We ran DFT (r2SCAN) on ditantalum nitride (Pnnm, orthorhombic) (non-spin-polarized) and found that its crystallographic density D$_x$ is 15.70 g/cc, its cohesive energy (E$_{coh}$) is 7.90 eV/atom and its N(E$_F$) is 0.392 per eV per atom. When Ta2N (P63/mmc) is measured, the cohesive energy is 7.98 eV per atom (atomization enthalpy at 298 K, thermochemical cycle). When Ta2N (hexagonal, P63/mmc) is measured, the density is 15600 kg/m³.
When Fe$_9$Al$_{13}$Ge$_2$ (iron aluminum germanide) (C2/m, monoclinic) is calculated with DFT (r2SCAN), the rigidity modulus is 106 GPa and the Young's modulus is 248 GPa.
When Ni$_2$Ir$_2$S$_5$ (nickel iridium sulfide) (C2/c, monoclinic) is calculated with r2SCAN+rVV10, the V/N is 16 A^3/atom.
When BiPt$_2$O$_4$ (bismuth platinum oxide) (I4$_1$/a, tetragonal) is calculated with DFT (r2SCAN), the V/N is 13 A^3/atom.
When tetragonal silicon disulfide (I$\bar{4}$2d, tetragonal) (non-spin-polarized) is calculated with r2SCAN+rVV10, the V/N is 22 A^3/atom. As measured, SiS2 (I-42d) has a volume of 21.34 Å³/atom (diffraction).
When the (110) facet of SrSi$_6$ (strontium silicide) (Cmcm, orthorhombic) is calculated with DFT (r2SCAN), the vacuum work function is 3.6 eV.
We ran r2SCAN+rVV10 on CuTaF$_8$ (copper tantalum fluoride) (P$\bar{1}$, triclinic) and found that its net magnetization is 0.0 μ_B/atom.
We ran r2SCAN+U on CuGa2O4 (I41/amd) and found that its heat of formation is -1.7 eV/atom. Measurements on CuGa2O4 (Fd-3m) find a formation enthalpy of -1228 kJ/mol (298 K).
We ran DFT (r2SCAN) on MgMnAl2O6 (R-3) and found that its net magnetization is 0.0 μ_B/atom.
We ran PBEsol+DMFT at 600 K with a fixed double counting, paramagnetic on LuScCr$_4$Si$_4$ (lutetium scandium chromium silicide) (C2/m, monoclinic) and found that its DMFT spectral gap in the paramagnetic state is 0.0 eV, its mass renormalisation factor within DMFT is 3.49, its Sommerfeld constant per formula unit calculated within DMFT is 137.9 mJ/(mol K²), its instantaneous local moment (DFT+DMFT) is 2.7 μB and its local magnetic moment at long times in dynamical mean-field theory is 1.90 μB.
When Mo3O5 (C2/c) is calculated with r2SCAN+U, the V/N is 12 A^3/atom.
We ran DFT (r2SCAN) on Co$_5$Ni$_2$In$_{11}$ intermetallic (C2, monoclinic) and found that its rigidity modulus is 35 GPa and its Young's modulus is 94 GPa.
When CaAg$_2$WS$_4$ (calcium silver tungsten sulfide) (P3, trigonal) is calculated with DFT (r2SCAN), the theoretical E$_g$ (direct) is 0.64 eV.
When NbInSn intermetallic (Cmce, orthorhombic) is calculated with DFT (r2SCAN), the V/N is 23 A^3/atom.
When ThFeSi (thorium iron silicide) (P4/nmm, tetragonal) is calculated with DFT (r2SCAN), the heat of formation is -0.5 eV/atom.
When Y2RuO6 (C2/c) is calculated with DFT (r2SCAN), the maximum on-site magnetic moment is 0.85 μB, the J$_s$ is 0.00 T and the energy of the lowest non-ferromagnetic order relative to the ferromagnetic state is -12 meV per magnetic atom.
When the (10$\bar{1}$1) facet of FeNi$_3$ intermetallic (P6$_3$/mmc, hexagonal) is calculated with DFT (r2SCAN), the surface energy γ is 2.5 J/m2.
We ran DFT (r2SCAN) on TaNiB (tantalum nickel boride) (Pmmn, orthorhombic) and found that its V/N is 11 A^3/atom.
We ran r2SCANh on Cs$_3$Bi$_2$CuS$_5$ (cesium bismuth copper sulfide) (R3m, rhombohedral) and found that its theoretical E$_g$ (direct) is 0.89 eV, its crystallographic density D$_x$ is 5.40 g/cc and its E$_{hull}$ (compound itself excluded from the hull) is 36 meV per atom.
When La$_3$Ag$_3$Al$_2$ intermetallic (P2$_1$/m, monoclinic) is calculated with DFT (r2SCAN), the crystallographic density D$_x$ is 6.53 g/cc, the E$_{hull}$ (compound itself excluded from the hull) is 18 meV per atom and the N(E$_F$) is 0.50 per eV per atom.
When Zr$_3$V$_2$CrAs$_3$ (zirconium vanadium chromium arsenide) (I4/mmm, tetragonal) is calculated with DFT (PBEsol), the rigidity modulus is 78 GPa and the Young's modulus is 202 GPa.
We ran DFT (r2SCAN) on Ag2MgO2 (P-3m1) (remark: the magnetic order is undecided) and found that its maximum on-site magnetic moment is 0.31 μB, its J$_s$ is 0.07 T, its magnitude of the spin polarisation P at the Fermi energy is 62 % and its energy of the lowest non-ferromagnetic order relative to the ferromagnetic state is 0.0 meV per magnetic atom.
When Mg$_2$VO$_3$ (magnesium vanadium oxide) (P$\bar{3}$m1, trigonal) is calculated with r2SCAN+U, the heat of formation is -2.7 eV/atom.
When Pd$_2$VO$_6$ (palladium vanadium oxide) (P4$_2$/mnm, tetragonal) is calculated with DFT (r2SCAN), the V/N is 10 A^3/atom.